At the PBEsol level, Al2Cu2Pt (space group C2/m, no. 12) (remark: doubtful: it includes the strain energy of another functional's geometry) shows an enthalpy of formation of -0.50 eV per atom.
According to RPBE, substitutional Pt on the Ni site (14-fold site) in B6Mg3Ni20 (space group Fm-3m, no. 225) (1 in every 20 substituted) (remark: doubtful: it includes the strain energy of another functional's geometry) has an energy of substitution of -0.24 eV.
According to PBEsol, cubic cesium lead chloride (space group Pm-3m, no. 221) has an enthalpy of formation of -1.54 eV per atom.
At the PBE level, the (100) face of Hg2S2TeZn (space group Imm2, no. 44) (6.4 Å thick film) shows a γ_surf of 0.20 J m-2.
At the r2SCAN level, substitutional C on the N site in MoN2Ta (space group P-3m1, no. 164) (5.56% C-doped) shows an a-axis lattice constant of 2.891 angstrom, a unit-cell parameter c of 5.770 angstrom, an average nearest-neighbor distance at the 6-coordinate dopant site of 2.199 angstrom and a change in cell volume per atom of 0.317 %.
At the AM05 level, the (11-20) surface of LiCrSSe (space group R3m) (7.2 Å film) shows a magnetic moment of 0.75 μB/atom.
At the PBEsol level, Mg2SnSiN4 (space group P21) shows an electron effective mass of 0.28 m_0.
At the PBE level, a 2D form of FeBr3 (iron(III) bromide) (space group R-3, no. 148) (1 layer thick) shows a largest atomic spin magnetic moment of 3.715 Bohr magnetons.
According to PBEsol, the (110) face of D03 Fe3Ga (space group Fm-3m, no. 225) (6.0 Å thick film) has an average nearest-neighbor distance of 2.429 angstrom, a z_max − z_min of the slab's atomic positions of 4.315 angstrom and a shortest interatomic distance of 2.389 angstrom.
At the PBEsol level, substitutional N on the O site in rutile tin dioxide (space group P4_2/mnm, no. 136) (1 in every 16 substituted) shows an energy of substitution of 4.55 eV.
At the PBEsol level, Si substituting for Al (site 1 of 3) in GaAl3As4 (space group R3m) (16.7% Si) shows an a-axis lattice constant of 4.038 angstrom, a unit-cell parameter c of 38.77 angstrom, an average nearest-neighbor distance at the 4-coordinate dopant site of 2.410 angstrom and a change in cell volume per atom of -0.280 %.
According to revPBE, substitutional Se on the As site in AsHg2I (space group R3m, no. 160) (25% Se-doped) has an electronic DOS in a window of about ±0.4 eV centered on the Fermi energy of 0.193 states/eV per atom.
According to rev-vdW-DF2, a 2D form of GeSb2Se4 (remark: doubtful) has an E_vac − E_CBM of 5.77 eV.
According to PBE, rhombohedral LaAlO3 (space group R-3c) has a single-crystal elastic constant C44 of 92.05 GPa, a ν_H of 0.344, a polycrystalline P-wave velocity of 6.436 km/s, a S-wave velocity of the polycrystalline material of 3.136 km/s and a Debye temperature from elastic constants of 469.6 K. Experimentally, it has a C44 of 121 GPa (Brillouin scattering and ultrasound).
According to HSE06@PBE, substitutional Al on the Sn site in orthorhombic tin selenide (space group Pnma, no. 62) (12.5% Al-doped) has a net spin magnetisation per cell of 1 Bohr magnetons and a largest atomic spin magnetic moment of 0.142 Bohr magnetons.
At the vdW-DF-cx level, the (110) face of zinc-blende cobalt mononitride (6.0 Å thick film) (remark: doubtful: it includes the strain energy of another functional's geometry) shows a γ_surf of 1.77 J m-2.
According to PBE, a 2D form of C3Pb3Si2 (remark: doubtful) has a work function Φ of 4.15 eV.
At the PBE+rVV10L level, the (100) surface of D022 VPd3 (space group I4/mmm) (3.8 Å film) shows an electronic DOS in a window of about ±0.2 eV centered on the Fermi energy of 1.178 states/eV per atom, a spin polarization near the Fermi level of 27.37 % and a largest atomic spin magnetic moment of 1.236 Bohr magnetons.
According to MACE-MPA-0 (machine-learned potential), the (010) face of marcasite-type nickel diantimonide (9.4 Å thick film) has a γ_surf of 0.60 J m-2.
According to LDA, a (101) film of Hf2Si (about 10 Å thick) has a work function Φ of 3.74 eV.
At the PBEsol level, a (10-10) slab of CdTe (cadmium telluride) (~12 Å thick, outermost Te replaced by Se) shows a computed smallest direct gap of 1.083 eV.
According to PBE, HfN2W (space group P-6m2, no. 187) has an a-axis lattice constant of 2.966 angstrom, a unit-cell parameter c of 5.753 angstrom, a ρ of 14.79 g/cm³, an average nearest-neighbor distance of 2.195 angstrom and a shortest interatomic distance of 2.152 angstrom.
According to PBEsol, the (11-20) face of MgTe2Zn (space group R3m, no. 160) (4.4 Å thick film) has an E_vac − E_VBM of 5.68 eV.
According to r2SCAN, BaTiTe3 (space group P63/mmc) has a V/N of 32.6 A^3/atom.